{"formula": "B2 ScAg", "xc": "PET-OMAD-S (machine-learned potential)", "incompressibility [GPa]": 86}
{"formula": "ScAuSi", "sg": "F-43m, cubic", "xc": "PET-OMAD-S (machine-learned potential)", "incompressibility [GPa]": 123}
{"formula": "In2GaP2As", "sg": "I-4m2, tetragonal", "xc": "PET-OMAD-S (machine-learned potential)", "incompressibility [GPa]": 65}
{"formula": "Ba2SeS", "sg": "P4/mmm, tetragonal", "xc": "DFT (LDA)", "incompressibility [GPa]": 47}
{"formula": "HfSiC2", "sg": "P3m1, trigonal", "case": "uniaxial [1-100] strain of -1.6%", "xc": "DFT (PBEsol)", "incompressibility [GPa]": 175}
{"formula": "rock-salt yttrium monoselenide", "sg": "Fm-3m, cubic", "experiment": "bulk modulus = 82 GPa (powder, high-pressure energy-dispersive XRD)", "xc": "DFT (r2SCAN)", "incompressibility [GPa]": 84}
{"formula": "brucite-type CdH2O2", "experiment": "bulk modulus = 37.6 GPa (powder, 300 K, X-ray diffraction in a diamond anvil cell)", "xc": "PBE+D3(BJ)", "incompressibility [GPa]": 48}
{"formula": "Os", "sg": "P63/mmc", "experiment": "bulk modulus = 411 GPa (hcp, powder, 300 K, angle-dispersive XRD in diamond anvil cell)", "xc": "DFT (PBEsol)", "incompressibility [GPa]": 444}
{"formula": "ScCuSn", "sg": "F-43m", "xc": "DFT (PBEsol)", "incompressibility [GPa]": 95}
{"formula": "InAlN2", "sg": "R-3m, rhombohedral", "xc": "DFT (PBEsol)", "incompressibility [GPa]": 215}
{"formula": "L21 TiNi2Sn", "xc": "DFT (PBEsol)", "incompressibility [GPa]": 174}
{"formula": "hcp magnesium", "sg": "P63/mmc, hexagonal", "case": "at a pressure of 1 GPa", "experiment": "Mg (hcp, P63/mmc) at ambient pressure: bulk modulus = 35.5 GPa (298 K, self-consistent average of single-crystal elastic constants)", "xc": "DFT (PBEsol)", "incompressibility [GPa]": 42}
{"formula": "TaNbMo2", "sg": "P2/m", "xc": "DFT (PBEsol)", "incompressibility [GPa]": 238}
{"formula": "pyrite-type magnesium ditelluride", "xc": "DFT (PBEsol)", "incompressibility [GPa]": 42}
{"formula": "TiSi3C4", "sg": "P3m1, trigonal", "xc": "DFT (PBEsol)", "incompressibility [GPa]": 204}
{"formula": "hexagonal close-packed lead", "experiment": "bulk modulus = 46.63 GPa (hcp, high-pressure phase, extrapolated to zero pressure, diamond anvil XRD)", "xc": "DFT (PBEsol)", "incompressibility [GPa]": 47}
{"formula": "NbTaRuC", "sg": "P-6m2, hexagonal", "xc": "PET-MAD-S 1.6 (machine-learned potential)", "incompressibility [GPa]": 242}
{"formula": "half-Heusler TiPtGe", "sg": "F-43m, cubic", "case": "at a pressure of 12 GPa", "xc": "PET-OMAD-S (machine-learned potential)", "incompressibility [GPa]": 216}
{"formula": "Sr2AsBr", "sg": "R-3m, rhombohedral", "xc": "PET-MAD-S 1.6 (machine-learned potential)", "incompressibility [GPa]": 30}
{"formula": "WRuCuAl5", "sg": "P4/mmm, tetragonal", "xc": "DFT (PBEsol)", "incompressibility [GPa]": 164}
{"formula": "Ti2RuMo", "sg": "P4/mmm, tetragonal", "xc": "DFT (r2SCAN)", "incompressibility [GPa]": 204}
{"formula": "Be3HgTe4", "sg": "P-43m, cubic", "xc": "PET-OMAD-S (machine-learned potential)", "incompressibility [GPa]": 54}
{"formula": "YScGaN3", "sg": "P3m1, trigonal", "xc": "PET-OMAD-S (machine-learned potential)", "incompressibility [GPa]": 187}
{"formula": "Ga3AlSb4", "sg": "P-4m2, tetragonal", "xc": "PET-OMAD-S (machine-learned potential)", "incompressibility [GPa]": 48}
{"formula": "CoRhAl3", "sg": "P3m1, trigonal", "xc": "DFT (r2SCAN)", "incompressibility [GPa]": 155}
{"formula": "face-centered cubic potassium", "experiment": "K (phase not stated): bulk modulus = 3.2 GPa (measurement temperature between 1 and 300 K)", "xc": "PET-MAD-S 1.6 (machine-learned potential)", "incompressibility [GPa]": 3}
{"formula": "C16 Al2Cu", "case": "at a pressure of 6 GPa", "experiment": "Al2Cu (I4/mcm) at ambient pressure: bulk modulus = 117 GPa (powder, equation of state fit)", "xc": "DFT (PBEsol)", "incompressibility [GPa]": 135}
{"formula": "L12 Pd3Ti", "sg": "Pm-3m", "xc": "DFT (PBEsol)", "incompressibility [GPa]": 209}
{"formula": "NiCuRu", "sg": "P3m1, trigonal", "xc": "DFT (PBEsol)", "incompressibility [GPa]": 235}
{"formula": "D022 niobium trialuminide", "sg": "I4/mmm, tetragonal", "xc": "DFT (PBEsol)", "incompressibility [GPa]": 134}
{"formula": "Li8SeS3", "sg": "Pm-3m, cubic", "xc": "PET-OMAD-S (machine-learned potential)", "incompressibility [GPa]": 39}
{"formula": "FeSi-type RuSi", "sg": "P213", "xc": "DFT (PBEsol)", "incompressibility [GPa]": 231}